| Compound | Symmetry | System | Theory | Remark | Result | measured |
|---|---|---|---|---|---|---|
| tetragonal Zr2CN | P4/mmm, tetragonal | - | PBEsol | - | volume per atom 12.3 Å^3/atom | - |
| KNbO3 | P4mm | - | LDA | - | calculated minimum direct energy gap 2.422 eV | - |
| monoclinic PtPdNi2Si4 (platinum palladium nickel silicide) | Pm, monoclinic | - | optB86b-vdW | doubtful: it includes the strain energy of another functional's geometry | formation energy -0.53 eV/atom | - |
| orthorhombic Hf-Zr-Ta-Mo compound HfZr2TaMo2 | Imm2, orthorhombic | - | PBEsol | - | volume per atom 19.0 Å^3/atom | - |
| monoclinic YGaAlN3 (yttrium gallium aluminum nitride) | Cm, monoclinic | Cm order with 29% unlike pairs | PW91 | doubtful: it includes the strain energy of another functional's geometry | relative energy taking the Cm atomic ordering with 57% unlike-species pairs as zero -0.378 meV atom⁻¹ | - |
| trigonal ordered W0.25Mo0.75SSe | P3m1, trigonal | +2% biaxial strain in the (0001) plane, other dimensions held | r2SCAN+D3(BJ) | doubtful: the gap is so narrow that the bands may be inverted | electron effective mass m* 0.56 mₑ | - |
| LaScAl2O6 | Fm-3m | - | SevenNet-l3i5 (machine-learned potential) | - | K0 205 GPa | - |
| rock-salt SnS | - | - | PBE | - | VRH shear modulus G 31.56 GPa; Hill-averaged Young's modulus 79.66 GPa; stiffness matrix element C11 134.1 GPa; stiffness matrix element C12 16.60 GPa; stiffness matrix element C44 20.27 GPa; polycrystalline Poisson's ratio ν (Hill average) 0.262 | SnS (Pnma): shear modulus 23.11 GPa (polycrystal, 97% dense, ultrasonic speeds), Young's modulus 39.6 GPa (ultrasonic pulse echo), Poisson's ratio 0.37 (ultrasonic pulse echo) |
| trigonal Hf2ZrCN2 | P-3m1, trigonal | - | r²SCAN | - | average DOS within approximately ±0.2 eV of the Fermi level 0.262 states/eV per atom | - |
| orthorhombic TaNbO5 (tantalum niobium oxide) | Pmm2, orthorhombic | - | HSE06@PBE | - | calculated minimum direct energy gap 4.557 eV | - |
| zinc-blende Sn0.5Ge0.5 | - | - | PBE | - | VRH shear modulus G 28.70 GPa; Hill-averaged Young's modulus 71.20 GPa; stiffness matrix element C11 73.26 GPa; stiffness matrix element C12 31.97 GPa; stiffness matrix element C44 35.78 GPa | - |
| rhombohedral Li2SbNbO6 | R-3, rhombohedral | +2% uniaxial strain along [11-20], other dimensions held | HSE06@PBE | - | calculated energy gap 4.63 eV | - |
| tetragonal ordered Ga0.6Al0.4As | I-4m2, tetragonal | - | PBE | - | electron effective mass m* 0.05 mₑ | - |
| hexagonal Zr-Cr-Ga-Sn compound ZrCr6GaSn5 | P-6m2, hexagonal | - | PBE | - | unit-cell edge length a 5.289 angstrom; unit-cell parameter c 8.968 angstrom | - |
| TiNbAl6 | C2/m | +1% biaxial strain in the (100) plane | LDA | - | unit-cell edge length a 9.319 angstrom; unit cell dimension b 3.824 angstrom; unit-cell parameter c 7.655 angstrom; density ρ 4.044 g cm⁻³; average nearest-neighbor distance ⟨dNN⟩ 2.701 angstrom; minimum first-shell coordination distance d_min of Ti 2.691 angstrom | - |
| α-ZrSi | Pnma | - | PBEsol | - | density ρ 5.729 g cm⁻³; average nearest-neighbor distance ⟨dNN⟩ 2.589 angstrom; unit-cell edge length a 6.944 angstrom; unit cell dimension b 3.774 angstrom; unit-cell parameter c 5.278 angstrom; mean distance d_avg of the 7 nearest atoms from the Zr site 2.768 angstrom | density 5.56 g/cm³ (B27 orthorhombic), a = 6.993, b = 3.784, c = 5.3 Å (powder, Debye-Scherrer XRD, on the paper's own axes) |